{"formula": "trigonal HfSnSSe3", "sg": "P3m1, no. 156", "case": "under 3 GPa", "xc": "B3LYP", "theoretical direct band gap [eV]": 2.291}
{"formula": "rhombohedral CePbGa2O6", "sg": "R32, no. 155", "xc": "HSE06", "theoretical direct band gap [eV]": 1.449}
{"formula": "enargite-type Cu3PS4", "case": "+6.75% shear deformation between [100] and [001]", "xc": "PBEsol", "theoretical direct band gap [eV]": 1.019}
{"formula": "monoclinic ZrO2", "sg": "P21/c", "case": "-1% uniaxial strain along [010]", "xc": "HSE06@PBE", "theoretical direct band gap [eV]": 5.637, "expt.": "unstrained ZrO2 (monoclinic, P21/c): smallest direct gap = 5.3 eV (electron energy loss spectroscopy)"}